DFT results

| Compound | Space group | System | Functional | Calculated band gap [eV] | lab value |
|---|---|---|---|---|---|
| PbHfO3 | P21/m | - | GGA-PBEsol | 2.33 | PbHfO3 (perovskite, Pbam): band gap = 3.4 eV (optical measurement) |
| AlTlAgCuS$_4$ | I$\bar{4}$, tetragonal | - | HSE | 1.31 | - |
| NbTiZrSb | I4/mmm, tetragonal | - | HSE | 0.00 | - |
| MnBa$_3$Sb$_2$O$_6$ | P$\bar{3}$m1, trigonal | (10$\bar{1}$0) surface plane, 15.0 Å thick layer | HSE | 0.00 | - |
| Cr3Rh4 | C2/m | (001) surface, 11.6 Å film | HSE12 | 0.00 | - |
| Sr$_3$As$_2$ (strontium arsenide) | P$\bar{3}$m1, trigonal | (0001) surface plane, 20.2 Å thick layer | PBEsol+D3(BJ) | 0.96 | - |
| OsOBr2 | Immm | - | r²SCAN+D3(BJ) | 0.00 | - |
| In$_2$Ni$_2$Sr | - | (001)-oriented slab, ~10 Å thick, indexed on the ordered crystal's axes, outermost In replaced by Sn | HISS+SOC | 0.00 | - |